Calculated properties

PET-OMAD-S (machine-learned potential) run on Hf2N5Nb2Zr in R3m finished: E_form = -1.64 eV/atom
PBE run on NiGa2O4 in R3m, +1.5% uniaxial strain along [0001] finished: average lateral strain = -0.385 %
GFN1-xTB (tight binding) run on As2B3GaN2 in P3m1 finished: c44 = 84.08 GPa
HSE06 run on O3Sc2 in R-3c finished: theoretical VBM–CBM gap = 6.06 eV; vs expt.: O3Sc2 (Ia-3): band gap 6.3 eV
Tersoff (force field) run on 2H-GeSi finished: energy difference ΔE with respect to the Cm phase = 1.38 meV per atom
GFN1-xTB (tight binding) run on spinel Ga2O4Zn, +1% uniaxial deformation along [111] finished: E(ε) − E(0) = 0.439 meV per atom, uniaxial stress (tension positive) = 1.259 GPa
PBEsol run on BaPb2Se7Zr in Imma finished: crystal density = 5.946 g/cm³, ⟨dNN⟩ = 2.819 angstrom, a = 8.707 angstrom, b lattice parameter = 9.594 angstrom, cell parameter along the c axis = 15.99 angstrom, average Se-site bond length (first coordination sphere) = 2.803 angstrom
PBEsol run on FeMnNi3Pd3 in P-4m2, -1.6% (100) biaxial strain finished: net spin moment = 1.20 μ_B/atom
PBE run on HgInAl in F-43m finished: c44 = 3.80 GPa, Poisson's ratio (Hill) = 0.454, polycrystalline P-wave velocity = 2.470 km s⁻¹, isotropic aggregate VS = 0.718 km s⁻¹, Debye temperature from elastic wave velocities = 83.09 K
PBEsol run on TiMoN2 in P-3m1 finished: c33 = 799.4 GPa, c44 = 272.8 GPa, Poisson's ratio (Hill) = 0.221, polycrystalline P-wave velocity = 9.301 km s⁻¹, isotropic aggregate VS = 5.567 km s⁻¹, Debye temperature from elastic wave velocities = 862.5 K
WC run on MgCd2Te3 in P3m1, +2% biaxial strain in the (0001) plane, other dimensions held finished: theoretical Eg^dir = 0.878 eV
PBE0@PBE run on Na2SeO4 in Fddd, on the lattice of Na2SO4 finished: theoretical VBM–CBM gap = 6.26 eV
r2SCAN run on AgAuO in P4/mmm, at a pressure of 2.5 GPa finished: atomic volume = 15.7 Å³ per atom
PBEsol run on CoGe2 in Cmce, +0.5% (001) biaxial strain finished: density of electronic states g(E) within roughly 0.4 eV on either side of the Fermi level = 0.414 states/eV per atom, E(ε) − E(0) = 0.610 meV per atom, average in-plane stress (tensile positive) = 1.426 GPa
rVV10 run on HfSTe in P3m1 finished: E_form = -1.20 eV/atom
SCAN run on ZrSiO4 in Pmn21 finished: atomic volume = 10.2 Å³ per atom; vs expt.: ZrSiO4 (I41/amd): volume 10.94 Å³/atom (diffraction)